the lanthanum molybdenum oxide La2MoO6 in I-42m, No. 121 was studied in PBE0, where its formation energy per atom equals -2.96 eV/atom.
Within DFT (r2SCAN), the Zr-Mo-Cd compound Zr2MoCd in Fm-3m, No. 225 is found to have a B0 of 131 GPa.
The (11-1) face of Y-Au compound Y5Au2 in C2/c, No. 15 was studied in DFT (r2SCAN), where its surface energy γ equals 1.16 J/m².
Within derived from ABINIT (r²SCAN) and from the RPA on formation and cohesion (on r²SCAN's orbitals), δ-InNi is found to have an unsigned error in the DFT E_form relative to RPA of 0.032 eV/atom.
the barium aluminum hydride BaAl2H8 in R-3m, No. 166 was studied in DFT (r2SCAN), where its G equals 12 GPa and its Young modulus equals 31 GPa.
The (101) face of Ta-Mo-Mn compound Ta6Mo5Mn in Immm, No. 71 was studied in DFT (r2SCAN), where its work function φ equals 4.06 eV.
NaSbI4 in C2/m, No. 12 was studied in r²SCAN+rVV10, where its density ρ equals 4.67 g/cm³, its energy relative to competing phases equals 24 meV/atom and its crystal binding energy relative to isolated atoms equals 2.33 eV/atom.
Within r²SCAN+rVV10, ReTeS in F-43m, No. 216 is found to have a density ρ of 8.98 g/cm³, an energy relative to competing phases of -30 meV/atom and a crystal binding energy relative to isolated atoms of 4.97 eV/atom.
ZnC5PO3NH6Cl2 in P21/c, No. 14 was studied in DD-r²SCANH with spin-orbit coupling, where its bandgap difference (lowest direct − fundamental, DD-r2SCANH) equals 0.04 eV.
As measured, Fe2O3 (R-3c) has a volume of 10.06 Å³/atom (diffraction). alpha-Fe2O3 in R-3c, No. 167 was studied in DFT (r2SCAN), where its cell volume per atom equals 10.0 A^3/atom.
Within DFT (r2SCAN), the calcium manganese selenide CaMnSe2 in P3m1, No. 156 is found to have a formation energy per atom of -1.51 eV/atom.
Within r²SCAN+DMFT at 600 K, paramagnetic, the manganese aluminum chromium selenide Mn2AlCr3Se8 in R-3m, No. 166 is found to have a largest unscreened (instantaneous) local moment along one axis within DMFT of 4.77 Bohr magnetons, a maximum persistent local magnetic moment along one axis in the paramagnetic state (DMFT) of 4.74 Bohr magnetons and a theoretical energy gap of the paramagnetic state from dynamical mean-field theory of 1.34 eV.